Simulation summary

tetragonal BaSrHf2O6 (P4/mmm), +3% biaxial strain parallel to (110) / DFT (PBEsol) / lattice constant a 4.148 Å / lattice constant c 8.497 Å / density 7.710 g/cm³ / mean distance to the nearest neighbour 2.241 Å / shortest distance from Ba to its first shell of neighbours 2.860 Å / longest distance from Ba to its first shell of neighbours 3.009 Å
rhombohedral TiIn<sub>3</sub>O<sub>6</sub> (R3), +1.2% axial strain in the [11-20] direction / DFT (PBEsol) / lattice constant a 5.452 Å / lattice constant c 14.22 Å / density 6.590 g/cm³ / mean distance to the nearest neighbour 2.052 Å / shortest distance from In to its first shell of neighbours 2.127 Å / longest distance from In to its first shell of neighbours 2.351 Å
monoclinic Co<sub>3</sub>Ni<sub>3</sub>Sn<sub>4</sub>TeS<sub>3</sub> (Cm) / DFT (PBEsol) / lattice constant a 9.508 Å / lattice constant b 5.363 Å / lattice constant c 9.307 Å / density 7.799 g/cm³ / mean distance to the nearest neighbour 2.315 Å / β of the conventional cell 109.4 °
Pd3Sn (P-6m2), +2.4% biaxial strain in the (0001) plane / DFT-LDA / lattice constant a 3.076 Å / lattice constant c 8.076 Å / density 10.99 g/cm³ / mean distance to the nearest neighbour 2.672 Å / shortest distance from Pd to its first shell of neighbours 2.654 Å / longest distance from Pd to its first shell of neighbours 3.076 Å
rhombohedral Y<sub>3</sub>CrCu<sub>5</sub> (R-3) / DFT (PBE) / lattice constant a 8.087 Å / lattice constant c 17.77 Å
rhombohedral perovskite HgTiO<sub>3</sub> (R-3c) / DFT (PBEsol) / lattice constant a 5.367 Å / lattice constant c 13.64 Å / density 8.681 g/cm³ / mean distance to the nearest neighbour 2.026 Å [measured: a = 5.378, c = 13.604 Å (X-ray diffraction)]
tetragonal Ti<sub>4</sub>Co<sub>5</sub>Ni (P4/mmm), (110)-plane biaxial strain: -0.5% / DFT (PBEsol) / lattice constant a 2.980 Å / lattice constant c 13.56 Å / density 7.512 g/cm³ / mean distance to the nearest neighbour 2.471 Å / shortest distance from Co to its first shell of neighbours 2.431 Å / longest distance from Co to its first shell of neighbours 2.980 Å
tetragonal Rb<sub>2</sub>KMn<sub>2</sub>F<sub>7</sub> (I4/mmm) / PBE+U / lattice constant a 4.286 Å / lattice constant c 22.55 Å
orthorhombic Au<sub>3</sub>Cu<sub>3</sub>Sn<sub>2</sub> (Amm2), -4.5% axial strain in the [010] direction / DFT (r2SCAN) / lattice constant a 4.313 Å / lattice constant b 5.887 Å / lattice constant c 10.65 Å / density 12.52 g/cm³ / mean distance to the nearest neighbour 2.664 Å / shortest distance from Sn to its first shell of neighbours 2.750 Å
cubic NbC (F-43m), +0.75% axial strain in the [111] direction / DFT (PBE) / lattice constant a 4.833 Å / density 6.172 g/cm³ / mean distance to the nearest neighbour 2.092 Å / shortest distance from C to its first shell of neighbours 2.092 Å / longest distance from C to its first shell of neighbours 2.097 Å / mean transverse strain -0.252 % [measured: unstrained NbC (Fm-3m): density = 7.8 g/cm³ (298 K)]
cubic PbMgFeH<sub>6</sub> (F-43m), pressurized to 12 GPa / DFT (PBEsol) / lattice constant a 6.576 Å / density 6.853 g/cm³ / mean distance to the nearest neighbour 1.748 Å / shortest distance from H to its first shell of neighbours 1.583 Å / longest distance from H to its first shell of neighbours 1.583 Å / change in volume -13.22 %
trigonal ZrTa<sub>2</sub>C<sub>3</sub> (P-3m1), (0001)-plane biaxial strain: +3.6% / DFT (r2SCAN) / lattice constant a 3.328 Å / lattice constant c 15.40 Å / density 10.99 g/cm³ / mean distance to the nearest neighbour 2.300 Å / shortest distance from Zr to its first shell of neighbours 2.352 Å / longest distance from Zr to its first shell of neighbours 2.367 Å
Ag3Sb (P-6m2) / DFT (PBEsol) / lattice constant a 3.066 Å / lattice constant c 9.438 Å / density 9.624 g/cm³ / mean distance to the nearest neighbour 2.892 Å / shortest distance from Ag to its first shell of neighbours 2.835 Å / longest distance from Ag to its first shell of neighbours 3.068 Å [measured: Ag3Sb (dyscrasite, Pmm2): density = 9.74 g/cm³]
orthorhombic CoFe (Cmmm), +3% axial strain in the [100] direction / DFT (PBEsol) / lattice constant a 2.873 Å / lattice constant b 3.955 Å / lattice constant c 3.910 Å / density 8.580 g/cm³ / mean distance to the nearest neighbour 2.426 Å / shortest distance from Fe to its first shell of neighbours 2.426 Å [measured: unstrained CoFe (phase not stated): density = 8.3 g/cm³ (Permendur, nominal 50% Co)]
orthorhombic LaZn<sub>2</sub> (Imma), pressurized to 6 GPa / DFT (r2SCAN) / lattice constant a 4.559 Å / lattice constant b 7.644 Å / lattice constant c 6.801 Å / density 7.557 g/cm³ / mean distance to the nearest neighbour 2.681 Å / shortest distance from Zn to its first shell of neighbours 2.480 Å [measured: LaZn2 (Imma): a = 4.677, b = 7.615, c = 7.749 Å (diffraction, on the paper's own axes)]
tetragonal Ti<sub>3</sub>MoRuCo (P4mm), (001)-plane biaxial strain: +1% / DFT (PBE) / lattice constant a 3.109 Å / lattice constant c 9.164 Å / density 7.491 g/cm³ / mean distance to the nearest neighbour 2.663 Å / shortest distance from Mo to its first shell of neighbours 2.689 Å / longest distance from Mo to its first shell of neighbours 2.716 Å